[GGA-PBEsol] Zr3Ti3MnCo2Pd3 (Cmm2) (remark: doubtful: it relaxed to a cell whose proportions differ from the given one's by over 8%): electronic DOS in a window of about ±0.4 eV centered on the Fermi energy = 0.892 states/eV per atom, isotropic shear modulus μ (Hill approximation) = 46.08 GPa, VRH Young's modulus = 126.7 GPa, highest Γ-point phonon frequency of the simulation cell = 288.5 1/cm, energy relative to the composition-weighted average of ZrTiCoPd and ZrTiMnPd in their P4mm forms = 5.191 meV atom⁻¹, Hill-averaged Poisson ratio = 0.374
[vdW-DF2] TiMoSi2C4 (P3m1): formation energy from the elements = 0.0 eV/atom
[PET-OMat-S (machine-learned potential)] Ta3AuZn2 (P4/mmm): K0 = 162 GPa
[HSE] ordered YCuGe0.5Sn0.5 (P3m1): formation energy from the elements = -0.7 eV/atom
[GGA-PBEsol] LiNbO3-type LiTaO3, pressurized to 5 GPa: calculated band-gap energy = 3.9 eV; vs lab value: LiTaO3 (R3c) at ambient pressure: band gap = 4.7 eV
[GGA-PBEsol] ordered Na0.5Li0.5SnF3 (R3): formation energy from the elements = -2.5 eV/atom
[HSE] CoGe2 (Cmce), +0.75% (001) biaxial strain: calculated band-gap energy = 0.0 eV; vs lab value: unstrained CoGe2 (phase not stated): band gap = 0 eV (metallic, no gap)
[HSE] CaAg2In (Fm-3m), pressurized to 4.5 GPa: electronic DOS in a window of about ±0.2 eV centered on the Fermi energy = 0.360 states/eV per atom, average Fermi velocity = 9.287 10⁵ m/s
[HSE] ZnO (P3m1), +1.2% biaxial strain in the (0001) plane: lowest optical phonon frequency at Γ (imaginary shown as negative) = 61.99 1/cm
[GLLB-SC] GaBNAs (P-6m2), -3% biaxial strain in the (0001) plane, other dimensions held: calculated lowest direct bandgap = 0.584 eV
[r2SCAN+rVV10] H2Ba2SOI2 (Cm), cell parameters taken from H2Pb2SOI2: lowest optical phonon frequency at Γ (imaginary shown as negative) = -179.0 1/cm
[r2SCAN+rVV10+SOC] BaMgAg (P4/nmm): average volume per atom = 31 Å³ per atom
[r2SCAN+D3(BJ)] LaCuO3 (R-3c): electronic DOS in a window of about ±0.2 eV centered on the Fermi energy = 0.252 states/eV per atom
[r²SCAN] LaInTe2 (Amm2): formation energy from the elements = -1.3 eV/atom
[r²SCAN] Y2Se3 (R-3c): calculated band-gap energy = 2.4 eV
[GGA-PBEsol] ordered AlP0.25As0.75 (Amm2): directional harmonic mean hole mass ⟨1/mh*⟩⁻¹ = 0.256 m₀, isotropic shear modulus μ (Hill approximation) = 41.07 GPa, VRH Young's modulus = 104.3 GPa, Hill-averaged Poisson ratio = 0.270, estimated Vickers hardness (empirical correlation) = 6.201 GPa
[HLE17] Ga2B6N5P3 (P3m1): calculated lowest direct bandgap = 0.972 eV
[GGA-PBEsol] GaSb6P2As5 (R3m): calculated band-gap energy = 0.0 eV
[rigid-ion Morse (force field)] Mg3ZnO4 (Pmmm): average volume per atom = 9 Å³ per atom
[GGA-PBEsol] cubic BN, +2.25% [110]/[001] shear strain (remark: without LO-TO splitting): top zone-centre optical mode = 1077 1/cm; vs lab value: unstrained BN (zinc blende (cubic), F-43m): highest zone-centre phonon = 1056 cm⁻¹ (Raman scattering)
[HSE] CaCu (Cmcm): electronic DOS in a window of about ±0.2 eV centered on the Fermi energy = 0.446 states/eV per atom, average Fermi velocity = 6.199 10⁵ m/s
[GGA-PBEsol] Au2CaGeSe2Te2 (C2): lowest optical phonon frequency at Γ (imaginary shown as negative) = 24.86 1/cm
[HSE] Pb3GeSi10 (R3m): calculated band-gap energy = 0.0 eV
[GGA-PBEsol] antiperovskite Sc3InN, -1.2% uniaxial strain parallel to [110]: lowest optical phonon frequency at Γ (imaginary shown as negative) = 152.3 1/cm
[r²SCAN] Ag2SnS2Se (Cmc2_1) (remark: doubtful): directional harmonic mean hole mass ⟨1/mh*⟩⁻¹ = 0.242 m₀
[r²SCAN] In2GeO (I-42d): electronic DOS in a window of about ±0.2 eV centered on the Fermi energy = 0.094 states/eV per atom
[WC] PbSi3C6 (Cm), pressurized to 10 GPa: electronic DOS in a window of about ±0.2 eV centered on the Fermi energy = 0.172 states/eV per atom
[r2SCAN+SOC] WN2 (P-6m2), +2.4% (10-10) biaxial strain: elastic strain energy = 30.19 meV atom⁻¹, average in-plane stress (tensile positive) = 20.03 GPa
[r²SCAN] MgLaPtGe2 (I-4m2): K0 = 100 GPa
[HISS] In4Ga2P3Sb3 (Pmm2): calculated band-gap energy = 0.8 eV
[vdW-DF3-opt1] PdRuGe (P6_3/mmc): average volume per atom = 14 Å³ per atom
[HSEsol] Mg2Ge2AsP3 (C2) (remark: doubtful: it includes the strain energy of another functional's geometry): energy relative to the composition-weighted average of MgGeP2 and MgGeAs2 in their I-42d forms = 2.251 meV atom⁻¹